Simulation summary

orthorhombic MgPd2 (Pnma, orthorhombic) by DFT (r2SCAN) => atomic volume 15 Å³/atom
orthorhombic KNb2S4 (Imm2, orthorhombic) by DFT (r2SCAN) => atomic volume 23 Å³/atom
monoclinic Ag3SnAs7 (P21/m, monoclinic) by DFT (r2SCAN) => atomic volume 23 Å³/atom
monoclinic Cs2Sb4O11 (C2/m, monoclinic) by hybrid DFT (HSE06) => atomic volume 16 Å³/atom [expt.: volume 15.99 Å³/atom (diffraction)]
ZrCo3Si2 (C2/m) by r²SCAN+rVV10 => atomic volume 13 Å³/atom
monoclinic RbCo3O6 (C2/m, monoclinic) by hybrid DFT (HSE06) => atomic volume 14 Å³/atom
Mg3Ag6Zn (P4mm) by DFT (r2SCAN) => atomic volume 17 Å³/atom
beta-TaON by rev-vdW-DF2 => atomic volume 11 Å³/atom [expt.: volume 10.76 Å³/atom (diffraction)]
hexagonal BaGa2O4 (P63, hexagonal) by DFT (r2SCAN) => atomic volume 16 Å³/atom
trigonal CdSnTeO6 (P312, trigonal) by hybrid DFT (HSE06) => atomic volume 13 Å³/atom
monoclinic Ca4RhIn (C2/c, monoclinic) by DFT (r2SCAN) => atomic volume 30 Å³/atom
Ag2CuCoO4 (P2/m), no spin by r²SCAN+U+rVV10 => atomic volume 11 Å³/atom